First-principles data

With LDA, we obtain for ThOHI [R-3m] a computed Eg^dir of 2.948 eV.

With DD-r²SCANH, we obtain for tantalum(V) oxide [Cmmm, no. 65] (at a pressure of 3 GPa) a computed Eg^dir of 5.025 eV. Experiment gives Ta2O5 (Amm2) at ambient pressure a band gap of 4.0 eV (powder, diffuse reflectance).

With PBE0, we obtain for La3NOS2 [C2/m] (+1.5% shear strain between [100] and [010]) a computed Eg^dir of 3.647 eV.

With r2SCAN, we obtain for potassium metaaluminate [Pna2_1, no. 33] (with the lattice vectors of AgAlO2) a computed Eg^dir of 5.342 eV.

Calculations on Ag3TiF7 [R3m, no. 160] (-2% strain applied along the [11-20] axis) with PBEsol yield a computed Eg^dir of 1.387 eV.

With HSE06, we obtain for Mg2Nb2O7 [C2/m, no. 12] a computed Eg^dir of 5.109 eV.

With HSEsol, we obtain for magnesium sulphide [P4_2/mnm, no. 136] a computed Eg^dir of 4.361 eV.

Calculations on Li2TlAsCl6 [R-3, no. 148] with RS-DDH yield a computed Eg^dir of 4.699 eV.

Calculations on ordered Si0.5Ge0.5 [Imm2, no. 44] ((001) plane strained biaxially by -0.8%) with HSE06 yield a computed Eg^dir of 1.006 eV, an energy difference ΔE with respect to the unstrained lattice of 1.677 meV per atom and an average of the two in-plane principal stresses (tension taken as positive) of -1.357 GPa.

Calculations on SeTe2 [P1, no. 1] ((001) plane strained biaxially by +0.5%) with HSE06+D3 yield a computed Eg^dir of 1.274 eV, an energy difference ΔE with respect to the unstrained lattice of 0.184 meV per atom and an average of the two in-plane principal stresses (tension taken as positive) of 0.218 GPa.

With MS-B86bl, we obtain for Hf2TiSe6 [R-3, no. 148] a computed Eg^dir of 0.850 eV.

Calculations on CdZn4Se5 [R3m] (-2.25% biaxial strain in the (0001) plane, other dimensions held) with revM11 (remark: doubtful: the k-mesh, or the interpolation on it, may be too coarse) yield a computed Eg^dir of 7.817 eV. In experiments on Cd0.2Zn0.8Se (alloy, zincblende, F-43m), the band gap is 2.37 eV (film, 300 K, spectroscopic ellipsometry).

With HLE17, we obtain for ordered In0.75Al0.25Sb0.25As0.75 [Pmm2, no. 25] (at a pressure of 2 GPa) a computed Eg^dir of 0.189 eV.

Calculations on LuSbI6 [C2, no. 5] with PBEsol+D3+SOC yield a computed Eg^dir of 2.205 eV.

Calculations on tetragonal scheelite bismuth orthovanadate ((001) plane strained biaxially by +2%) with evGW@r²SCAN yield a computed Eg^dir of 4.168 eV.

With LDA, we obtain for vacancy-ordered double perovskite cesium hexabromohafnate a computed Eg^dir of 3.112 eV.

With HSEsol, we obtain for Cs2LiAlCl6 [P-3m1, no. 164] a computed Eg^dir of 6.054 eV.

Calculations on YAlF6 [Fm-3m, no. 225] with DD-r²SCANH yield a computed Eg^dir of 13.73 eV.

Calculations on Cu2CdTiS4 [I-42m, no. 121] (-1.5% strain applied along the [100] axis) with MN15-L yield a computed Eg^dir of 1.175 eV.

Calculations on Sr2YAgSe4 [P2/m, no. 10] with DD-PBE0 yield a computed Eg^dir of 2.342 eV.

Calculations on wurtz-stannite Ag2CdSiS4 ((010) plane strained biaxially by +0.8%) with HSE06 yield a computed Eg^dir of 2.190 eV, an energy difference ΔE with respect to the unstrained lattice of 0.704 meV per atom and an average of the two in-plane principal stresses (tension taken as positive) of 0.630 GPa. Experimentally, unstrained Ag2CdSiS4 (Pmn21) has a band gap of 2.56 eV (powder, diffuse reflectance).

Calculations on Mg3Zn4O7 [R3m, no. 160] ((0001) plane strained biaxially by +1%) with HISS yield a computed Eg^dir of 3.875 eV.

Calculations on CsRbK2OI2 [I4mm, no. 107] with HSE06 yield a computed Eg^dir of 2.491 eV.

With HSE06, we obtain for HgZn3Se2Te2 [R3m] a computed Eg^dir of 0.473 eV.

With revM06, we obtain for Mg2Zn3O5 [R3m] a computed Eg^dir of 4.997 eV. In experiments on Zn0.6Mg0.4O (alloy, wurtzite, P63mc), the optical gap is 4.35 eV (film, 298 K, approximate, excitonic absorption edge, barrier layers, optical transmittance).

Calculations on ordered Hf0.5Ti1.5GeC3 [P3m1, no. 156] (with the lattice vectors of HfTi3Si2C6) with HSE06 yield a computed Eg^dir of 1.568 eV.

With HSE06, we obtain for CdH4O2BrCl [Cm, no. 8] (with the lattice vectors of MgH4O2BrCl) a computed Eg^dir of 4.676 eV.

Calculations on chalcopyrite magnesium germanium diphosphide (+2.4% strain applied along the [001] axis) with HSE06 yield a computed Eg^dir of 2.307 eV. When unstrained MgGeP2 (sphalerite, F-43m) is measured, the band gap is 2.0 eV.

With HSEsol, we obtain for TiZr2S3Se3 [P3m1, no. 156] a computed Eg^dir of 0.965 eV.

With r2SCAN, we obtain for RbBeSb [P-6m2, no. 187] a computed Eg^dir of 1.261 eV.

With B3PW91, we obtain for PbSi5 [C2/m, no. 12] ((001) plane strained biaxially by +1.2%) a computed Eg^dir of 1.072 eV.

With r²SCAN50, we obtain for Li6AgAuO2 [P-6m2, no. 187] a computed Eg^dir of 2.780 eV.